Formula & Space group & Case & observed & Functional & Remark & Result \\
\hline
AlGaN$_{2}$ & P3m1 & (11$\bar{2}$0) in-plane biaxial strain of +2%, no out-of-plane cell relaxation & - & r2SCAN & - & hole mass (harmonic mean over directions) 0.587 m_e; energy relative to the unstrained cell 12.59 meV/atom; mean in-plane stress, positive in tension 9.190 GPa \\
zinc-blende beryllium telluride & - & - & - & PBEsol & - & mean electron mass 0.34 m_e \\
bromellite (beryllium oxide) & - & - & - & PBEsol on HSE06 bands + SOC & - & electron mobility at 300 K (mean over directions) 455.8 cm²/(V s); electron mobility at 300 K (in the basal plane) 457.4 cm²/(V s); electron mobility at 300 K (along c) 452.6 cm²/(V s); electron mobility at 300 K (in the strained plane, on average) 457.4 cm²/(V s); electron mobility at 300 K (normal to the strained plane) 452.6 cm²/(V s) \\
lithium fluoride & - & - & volume 8.17 Å³/atom (diffraction) & PBE & - & volume 8.5 Å³/atom \\
antiperovskite SnSc$_{3}$C & - & - & - & PBEsol & - & volume 18.0 Å³/atom \\
AlB$_{2}$N$_{2}$P & P3m1 & -3% isotropic strain within the (0001) plane & - & PBEsol & - & volume 9.1 Å³/atom \\
ReW & Pm$\bar{3}$m & - & - & r2SCAN & without LO-TO splitting & top optical phonon 87 cm-1 \\
germanium & - & +1.5% isotropic strain within the (001) plane & unstrained Ge (Fd-3m): transverse speed of sound 3.26 km/s, Debye temperature 374 K & PBEsol & - & transverse speed of sound in a polycrystal 2.990 km/s; elastic Debye temperature 344.6 K \\
Ni$_{2}$CaP$_{2}$ & I4/mmm & with the lattice vectors of CaNi$_{2}$Si$_{2}$ & - & MS2 & - & density of states within about 0.2 eV of the Fermi level 0.460 states/eV per atom \\
NbSiAs & P4/nmm & - & - & PBEsol & - & density of states within about 0.2 eV of the Fermi level 0.197 states/eV per atom; Drude plasma energy (mean over directions) 2.056 eV; Drude plasma energy (in the basal plane) 2.126 eV; Drude plasma energy (along c) 1.907 eV; resistivity times mean free path, ρλ (mean over directions) 49.18 10⁻¹⁶ Ω m²; resistivity times mean free path, ρλ (in the basal plane) 44.58 10⁻¹⁶ Ω m² \\
InAl2N3 & P3m1 & +3% biaxial strain in the (0001) plane & - & PBEsol & - & lattice constant a 3.324 Å; lattice constant c 7.901 Å; density 4.630 g/cm³; mean distance to the nearest neighbour 1.936 Å; shortest distance from N to its first shell of neighbours 1.867 Å; longest distance from N to its first shell of neighbours 2.177 Å \\
rock-salt barium selenide & - & under uniaxial strain of -1% in the [110] direction & unstrained BaSe (NaCl type, Fm-3m): smallest direct gap 3.66 eV (single crystal, 2 K, direct gap at X point) & TASK & - & computed smallest direct gap 3.505 eV \\
T2-Al$_{2}$MgC$_{2}$ & - & - & - & mBJ & - & computed smallest direct gap 3.709 eV \\
Ga$_{3}$Co & P4/mmm & - & Ga3Co (tetragonal, P42/mnm): band gap 0 eV (a metal, no gap) & PBEsol & - & computed band gap 0.00 eV \\
2H-zinc sulfide & - & +0.75% isotropic strain within the (0001) plane & unstrained ZnS (2H, P63mc): band gap 3.91 eV (2 K, gap at Gamma) & r2SCAN & - & computed smallest direct gap 2.771 eV \\
AlGaInP$_{3}$ & Imm2 & - & - & PBEsol & - & static permittivity 12.5 \\